[GGA-PBE] Ti2CSn MAX phase in P63/mmc, +6.75% shear strain between [0001] and [1-100]: density of states within about 0.2 eV of the Fermi energy = 0.489 states/eV per atom, E_strained − E_unstrained = 19.76 meV per atom, stress in shear = 6.072 GPa
[GGA-PBE] rutile WO2 in P42/mnm: density of states within about 0.2 eV of the Fermi energy = 0.280 states/eV per atom
[GGA-PBE] B2 AlRu in Pm-3m: density of states within about 0.2 eV of the Fermi energy = 0.824 states/eV per atom, ⟨vF⟩ = 5.374 10⁵ m/s
[GGA-PBE] C2HfW in P-6m2: density of states within about 0.2 eV of the Fermi energy = 0.319 states/eV per atom, ⟨vF⟩ = 7.011 10⁵ m/s
[PBE+D3(BJ)] SbSe4V in P-6m2, -1% biaxial strain in the (0001) plane: density of states within about 0.2 eV of the Fermi energy = 0.416 states/eV per atom, spin polarization near the Fermi level = -26.09 %, largest atomic spin magnetic moment = 0.952 μ_B, E_strained − E_unstrained = 2.081 meV per atom, average of the two in-plane principal stresses (tension taken as positive) = -1.300 GPa
[GFN1-xTB (tight binding)] Mo2NbS3Se3 in P3m1, +2.25% biaxial strain in the (0001) plane (remark: doubtful: it relaxed to a cell whose proportions differ from the given one's by over 8%): density of states within about 0.2 eV of the Fermi energy = 0.584 states/eV per atom, E_strained − E_unstrained = 8.863 meV per atom, average of the two in-plane principal stresses (tension taken as positive) = 3.313 GPa
[GGA-PBE] CdCu2PbTe4 in I-42m: density of states within about 0.2 eV of the Fermi energy = 0.309 states/eV per atom
[GGA-PBEsol] AsBaMnP in I4/mmm, -1.6% biaxial strain in the (110) plane: density of states within about 0.2 eV of the Fermi energy = 0.474 states/eV per atom, largest atomic spin magnetic moment = 2.712 μ_B, average of the two in-plane principal stresses (tension taken as positive) = -2.297 GPa
[revPBE] AsHg6P in P-6m2, at 0.5 GPa: density of states within about 0.2 eV of the Fermi energy = 0.464 states/eV per atom
[WC] LuRh2As2 in P4/nmm: density of states within about 0.2 eV of the Fermi energy = 0.498 states/eV per atom
[DFT-LDA] HfS4Sn in P4/mmm, at 1 GPa: density of states within about 0.2 eV of the Fermi energy = 0.543 states/eV per atom
[SCAN] B2 ScAg in Pm-3m: density of states within about 0.2 eV of the Fermi energy = 0.653 states/eV per atom, ⟨vF⟩ = 5.785 10⁵ m/s, G_Hill = 37.67 GPa, polycrystalline Young's modulus (Hill) = 99.29 GPa, elastic modulus C11 = 121.5 GPa, elastic modulus C12 = 75.64 GPa
[GFN1-xTB (tight binding)] MoNbS3Se in P3m1, -1.2% biaxial strain in the (10-10) plane: density of states within about 0.2 eV of the Fermi energy = 0.779 states/eV per atom, E_strained − E_unstrained = 1.903 meV per atom, average of the two in-plane principal stresses (tension taken as positive) = -1.568 GPa
[GGA-PBE] AlCo2Ti in P4/mmm, -1.6% uniaxial strain along [001]: density of states within about 0.2 eV of the Fermi energy = 0.645 states/eV per atom, ⟨vF⟩ = 3.032 10⁵ m/s
[LAK] post-perovskite calcium ruthenium trioxide: density of states within about 0.2 eV of the Fermi energy = 0.601 states/eV per atom
[MS2] ZrCu2Hg in Fm-3m: density of states within about 0.2 eV of the Fermi energy = 0.322 states/eV per atom, ⟨vF⟩ = 5.815 10⁵ m/s
[DFT-LDA] hexagonal FeMnP: density of states within about 0.2 eV of the Fermi energy = 0.585 states/eV per atom, spin polarization near the Fermi level = -61.81 %, largest atomic spin magnetic moment = 2.944 μ_B; vs experiment: FeMnP (Pnma): ordered moment 2.6 μB (for Mn)
[GGA-PBEsol] AlNiRhRu in F-43m (remark: doubtful): density of states within about 0.2 eV of the Fermi energy = 1.347 states/eV per atom
[r²SCAN] TaC in F-43m: density of states within about 0.2 eV of the Fermi energy = 0.322 states/eV per atom, ⟨vF⟩ = 7.553 10⁵ m/s, total energy with respect to the NaCl-type structure = 464.3 meV per atom
[DFT-LDA] ReS3SeW in P3m1: density of states within about 0.2 eV of the Fermi energy = 0.593 states/eV per atom, largest atomic spin magnetic moment = 0.005 μ_B
[r²SCAN] Ni2Ge (dinickel germanide) in P63/mmc: density of states within about 0.2 eV of the Fermi energy = 0.582 states/eV per atom
[WC] SnSi4C3Ge2 in R3m, at 2 GPa: density of states within about 0.2 eV of the Fermi energy = 0.126 states/eV per atom
[GGA-PBEsol] Mo3N4W in P-3m1, -1% biaxial strain in the (0001) plane: density of states within about 0.2 eV of the Fermi energy = 0.365 states/eV per atom, E_strained − E_unstrained = 4.668 meV per atom, average of the two in-plane principal stresses (tension taken as positive) = -7.845 GPa
[MS2] Ga5Lu3Ni in P-62m: density of states within about 0.2 eV of the Fermi energy = 0.241 states/eV per atom
[GGA-PBEsol] NbO4Ti in P-4m2: density of states within about 0.2 eV of the Fermi energy = 0.704 states/eV per atom, spin polarization near the Fermi level = 84.00 %, largest atomic spin magnetic moment = 0.467 μ_B
[r2SCAN+rVV10] NaCl-type tin antimonide (remark: doubtful): density of states within about 0.2 eV of the Fermi energy = 0.387 states/eV per atom
[DFT-LDA] CoPd in P-6m2, -2.4% uniaxial strain along [11-20]: density of states within about 0.2 eV of the Fermi energy = 1.050 states/eV per atom, ⟨vF⟩ = 3.257 10⁵ m/s, spin polarization near the Fermi level = -72.62 %, largest atomic spin magnetic moment = 1.872 μ_B; vs experiment: unstrained CoPd (phase not stated): ordered moment 1.97 μB (for Co, neutron diffraction)
[GGA-PBEsol] Mn2MoRu4Zr in R-3m, +0.75% biaxial strain in the (0001) plane: density of states within about 0.2 eV of the Fermi energy = 0.726 states/eV per atom, spin polarization near the Fermi level = 60.11 %, largest atomic spin magnetic moment = 3.280 μ_B, E_strained − E_unstrained = 1.821 meV per atom, average of the two in-plane principal stresses (tension taken as positive) = 3.062 GPa
[optB88-vdW] GeSiSn in P3m1: density of states within about 0.2 eV of the Fermi energy = 0.051 states/eV per atom
[GGA-PBEsol] ReW3 in Immm, +3% uniaxial strain along [001]: density of states within about 0.2 eV of the Fermi energy = 0.640 states/eV per atom, ⟨vF⟩ = 6.125 10⁵ m/s, E_strained − E_unstrained = 17.24 meV per atom, uniaxial stress (tension positive) = 11.95 GPa
[SCAN] AlPd in R-3m, on the lattice of AuAl: density of states within about 0.2 eV of the Fermi energy = 0.353 states/eV per atom, ⟨vF⟩ = 8.590 10⁵ m/s
[DFT-LDA] WZrS3Se in P3m1, +2.4% biaxial strain in the (0001) plane (remark: doubtful): density of states within about 0.2 eV of the Fermi energy = 0.221 states/eV per atom